* Ga3Ni9C (P4/mmm, tetragonal), +0.75% (001) biaxial strain: GGA-PBE lattice constant a 3.750 Å, lattice constant c 10.49 Å, density 8.430 g/cm³, mean distance to the nearest neighbour 2.249 Å, shortest distance from Ni to its first shell of neighbours 1.851 Å, longest distance from Ni to its first shell of neighbours 2.652 Å
* AlGa6Co16Zr6 (Fm-3m, cubic): GGA-PBE lattice constant a 11.65 Å
* Ru2WTa (Pmmm, orthorhombic), pressurized to 5 GPa: GGA-PBEsol lattice constant a 2.872 Å, lattice constant b 3.611 Å, lattice constant c 5.708 Å, density 15.90 g/cm³, mean distance to the nearest neighbour 2.706 Å, shortest distance from Ta to its first shell of neighbours 2.727 Å
* cristobalite-type BPO4 (I-4), +0.8% biaxial strain in the (001) plane: GGA-PBEsol lattice constant a 4.420 Å, lattice constant c 6.645 Å, density 2.706 g/cm³, mean distance to the nearest neighbour 1.478 Å, shortest distance from B to its first shell of neighbours 1.466 Å, longest distance from B to its first shell of neighbours 1.466 Å [experiment: unstrained BPO4 (I-4): density 2.81 g/cm³; unstrained BPO4 (tetragonal, ordered low-cristobalite superstructure, I-4): a = 4.34, c = 6.65 Å (293 K, powder X-ray diffraction with LaB6 standard)]
* Pb3SSe2 (Immm, orthorhombic): r²SCAN lattice constant a 4.318 Å, lattice constant b 6.116 Å, lattice constant c 12.96 Å, density 7.874 g/cm³, mean distance to the nearest neighbour 3.029 Å
* Mn6PtGe2O9 (Fm-3m): PBE+U lattice constant a 10.09 Å
* Mo7W (Im-3m): GGA-PBEsol lattice constant a 6.268 Å, density 11.54 g/cm³, mean distance to the nearest neighbour 2.714 Å, shortest distance from Mo to its first shell of neighbours 2.714 Å, longest distance from Mo to its first shell of neighbours 2.714 Å
* AlCu2Ag2 (Immm, orthorhombic): r²SCAN lattice constant a 2.819 Å, lattice constant b 3.678 Å, lattice constant c 13.96 Å, density 8.487 g/cm³, mean distance to the nearest neighbour 2.648 Å, shortest distance from Al to its first shell of neighbours 2.736 Å